Computed values

At the HSE06 level, AlBN2 in R3m (at a pressure of 1.5 GPa) shows a theoretical band-gap energy of 4.56 eV.
According to HSE06, Ag7Sn in Fm-3m (+1.5% biaxial strain in the (111) plane, other dimensions held) has a theoretical band-gap energy of 0.00 eV.
At the HSE06 level, ordered Ga0.8Al0.2As0.6Sb0.4 in R3m (biaxial ε_∥ = -2.4%, (10-10) plane) shows a theoretical band-gap energy of 0.38 eV.
At the PBE0-1/3 level, Cs5H3F2 in C2/m (+2.4% biaxial strain in the (001) plane) shows a theoretical band-gap energy of 5.18 eV.
At the rMS-RPBEl level, MgO6Ta2 in P42/mnm shows a theoretical band-gap energy of 3.02 eV. Experimentally, it has a band gap of 4.28 eV (absorption edge in optical transmission).
At the DD-r2SCANH level, Sc2SnSi3O11 in P1 shows a theoretical band-gap energy of 7.27 eV.
According to HSE06, N2OTi2 in I4/mmm has a theoretical band-gap energy of 1.74 eV.
According to rVV10, IrGaS in Pmn21 has a theoretical band-gap energy of 0.69 eV.
At the HSE06 level, fergusonite LaNbO4 in C2/c (-1.6% uniaxial strain along [001]) shows a theoretical band-gap energy of 5.26 eV. Experiment gives LaNbO4 (C2/c) an optical gap of 4.35 eV (from a fit that allows for excitons, at an unstated temperature, by diffuse reflectance, on a powder).
At the HSE06 level, Al3As5B2 in R3m shows a theoretical band-gap energy of 1.23 eV.
According to PBEsol, Ba2SrSO6 in Fm-3m (at 1.5 GPa) has a theoretical band-gap energy of 3.75 eV.
According to PBE0-1/3+SOC, Cl2Te2Zn3 in I213 has a theoretical band-gap energy of 3.65 eV.
At the DD-r2SCANH level, Br4Fr2IP in I4mm shows a theoretical band-gap energy of 4.16 eV.
According to r2SCAN50, K2O6WZr in Fm-3m has a theoretical band-gap energy of 6.52 eV.
At the r2SCAN level, Cu2CdSnSeTe3 in Cm (+3% uniaxial strain along [010]) (remark: doubtful: the gap is so narrow that the bands may be crossed or inverted) shows a theoretical band-gap energy of 0.08 eV.
At the RS-DDH level, BBiCa3O3 in P63/mmc (constrained to the Ca3BSbO3 lattice) shows a theoretical band-gap energy of 3.01 eV.